Computed values

crystal, symmetry, case, theory, remark, result, measured
HfZr3O8, Pmm2, -, DFT (PBE), -, theoretical band gap 4.1 eV, -
w-BN, P63mc, +3% uniaxial strain along [11-20], r²SCAN+D4, -, static dielectric constant 7, "unstrained BN (cubic): static permittivity 7.1 (polycrystal, 298 K, hot-pressed compact of crystallites, infrared reflectivity oscillator analysis)"
Pd2LiBi, Fm-3m, -, PET-OMAD-S (machine-learned potential), -, bulk modulus 98 GPa, -
tetragonal AlSiGeTaO8, "I-4m2, #119", biaxially strained by +1% in the (001) plane, DFT-LDA, -, volume 10 Å³ per atom, -
orthorhombic Lu3Pt2PdBi3, "Imm2, #44", -, DFT (PBEsol), doubtful, density of states within about 0.2 eV of the Fermi level 0.050 states/eV per atom, -
rhombohedral Co3NiSi4, "R3, #146", -, DFT-LDA, -, density of states within about 0.2 eV of the Fermi level 0.376 states/eV per atom, -
monoclinic Pt2Ni6GeSi7, "Pm, #6", external pressure of 15 GPa, DFT (PBE), -, theoretical band gap 0.0 eV, -
orthorhombic VWN2, "Pmn21, #31", biaxially strained by +1.5% in the (001) plane, PET-OMat-S (machine-learned potential), -, "energy relative to the unstrained cell 2.683 meV/atom; mean in-plane stress, positive in tension 2.996 GPa", -
Bi3AsO7, P-1, -, SevenNet-0+D3(BJ) (machine-learned potential), -, lowest optical phonon at the zone centre (negative if imaginary) 43.75 cm⁻¹, -
monoclinic indium sesquioxide (In2O3), "C2/m, #12", biaxially strained by +2% in the (100) plane, r2SCAN meta-GGA, -, "energy relative to the unstrained cell 7.945 meV/atom; mean in-plane stress, positive in tension 4.841 GPa", -
orthorhombic Ti3VSi8, "C222, #21", biaxially strained by -1% in the (001) plane, CHGNet 0.3.0 (machine-learned potential), -, "energy relative to the unstrained cell 2.041 meV/atom; mean in-plane stress, positive in tension -2.370 GPa", -
tetragonal In2SbBi, "P4mm, #99", biaxially strained by +1.2% in the (110) plane, PBE+D3(BJ), -, lattice constant a 4.890 Å; lattice constant c 4.838 Å; density 8.046 g/cm³; mean distance to the nearest neighbour 3.081 Å; shortest distance from In to its first shell of neighbours 3.068 Å; longest distance from In to its first shell of neighbours 3.859 Å, -
tetragonal LaYCu2Sb4, "P4mm, #99", +2.4% biaxial (110) strain at constant perpendicular cell length, SevenNet-l3i5 (machine-learned potential), -, "energy relative to the unstrained cell 11.18 meV/atom; mean in-plane stress, positive in tension 2.918 GPa", -
HfZrSe4, -, "sheet, uniaxially strained by +2% along a shortest lattice vector", HSE06 hybrid DFT, -, theoretical band gap 1.0 eV, -
monoclinic TaW2Mo, "P2/m, #10", biaxially strained by +1.5% in the (001) plane, EAM (force field), -, volume 17 Å³ per atom, -
trigonal MnVAsSb, "P3m1, #156", external pressure of 2 GPa, PET-OMat-S (machine-learned potential), -, volume 18 Å³ per atom, -
rhombohedral Zn2HfSnO6, "R3, #146", +1% strain applied along the [11-20] axis, DFT (PBEsol), -, lattice constant a 5.273 Å; lattice constant c 14.13 Å; density 7.621 g/cm³; mean distance to the nearest neighbour 2.001 Å; shortest distance from Zn to its first shell of neighbours 1.978 Å; longest distance from Zn to its first shell of neighbours 2.004 Å, -
orthorhombic titanium orthosilicate (TiSiO4), "Cmmm, #65", biaxially strained by +0.8% in the (010) plane, PET-OMat-S (machine-learned potential), -, volume 9 Å³ per atom, -
hexagonal ScCo3B2, "P6/mmm, #191", biaxially strained by +1.5% in the (11-20) plane, DFT (PBE), -, volume 10 Å³ per atom, unstrained ScCo3B2 (P6/mmm): volume 10.23 Å³/atom (diffraction)
TaVN2, Amm2, -0.8% biaxial strain in the (001) plane, r2SCAN meta-GGA, -, "density of states within about 0.2 eV of the Fermi level 0.076 states/eV per atom; energy relative to the unstrained cell 3.338 meV/atom; mean in-plane stress, positive in tension -6.600 GPa", -
tetragonal ruthenium oxide (RuO2), "P42/mnm, #136", -, MACE-MPA-0 (machine-learned potential), without LO-TO splitting, highest zone-center phonon 572 cm⁻¹, "highest zone-centre phonon 716 cm⁻¹ (rutile, single crystal, B2g, highest of Raman-active modes only, Raman scattering)"
monoclinic Al4P2AsSb, "Cm, #8", +1.5% strain applied along the [010] axis, DFT (PBE), -, volume 24 Å³ per atom, -
tetragonal LaYAl2O6, "I-42m, #121", -4.5% strain applied along the [001] axis, DFT (PBE), doubtful, hole mass (harmonic mean over directions) 1.923 m_e, -
hexagonal chromium arsenide (CrAs), "P63/mmc, #194", -, DFT (PBE), -, magnetic moment 1.2 μB per atom, "CrAs (zincblende, F-43m): saturation moment per atom 1.5 μB (film, 300 K, epitaxial on GaAs(001), field in plane, SQUID magnetometry)"
epsilon-molybdic oxide, -, -, rVV10, -, volume 13 Å³ per atom, MoO3 (Pnma): volume 12.69 Å³/atom (diffraction)
tetragonal SnWO5, "I4mm, #107", in the TiWO5 lattice, r2SCAN meta-GGA, -, theoretical smallest direct gap 3.269 eV, -
HfNbCN, P4/mmm, -, PET-MAD-S 1.6 (machine-learned potential), -, elastic constant C44 103.2 GPa; Poisson's ratio (Hill average) 0.252; longitudinal speed of sound in a polycrystal 6.449 km/s; transverse speed of sound in a polycrystal 3.716 km/s; elastic Debye temperature 544.5 K, -
willemite-II silicon nitride, "I-43d, #220", sheared by +1.12% between the [001] and [110] axes, HSE06@PBE, -, theoretical band gap 5.5 eV, unstrained Si3N4 (amorphous): band gap 5.0 eV (stoichiometric)
monoclinic VW2MoSi8, "P2/m, #10", biaxially strained by -2% in the (010) plane, DFT (PBE), -, volume 13 Å³ per atom, -
tetragonal Ru2PtNi, "P4mm, #99", biaxially strained by +2.4% in the (001) plane, r2SCAN meta-GGA, -, volume 14 Å³ per atom, -
orthorhombic CoFe, "Pmm2, #25", biaxially strained by -1% in the (001) plane, DFT (PBEsol), -, longest distance from Co to its first shell of neighbours 2.439 Å; strain normal to the (001) plane 0.713 %, -
orthorhombic WMo, "Cmmm, #65", biaxially strained by -1.5% in the (010) plane, DFT (PBE), -, lowest optical phonon at the zone centre (negative if imaginary) 153.3 cm⁻¹, -